Calculated properties

PET-OMat-S (machine-learned potential) predicts that rhombohedral Hf2Zr5C3N4 (R3m) (external pressure of 8 GPa) has a mean atomic volume of 12.0 Å3/atom.

r2SCAN meta-GGA gives hexagonal Mg7In (P-6m2) a mean atomic volume of 22.3 Å3/atom.

HSE06+D3(BJ) gives monoclinic C6H8N2O2 (P21/c) (biaxial ε∥ = +2.4%, (001) plane) a mean atomic volume of 8.9 Å3/atom. When unstrained C6H8N2O2 (P21/c) is measured, the volume is 9.31 Å³/atom (293 K, diffraction).

mBEEF gives tetragonal Co2Pd2Cu (I4mm) a mean atomic volume of 12.7 Å3/atom.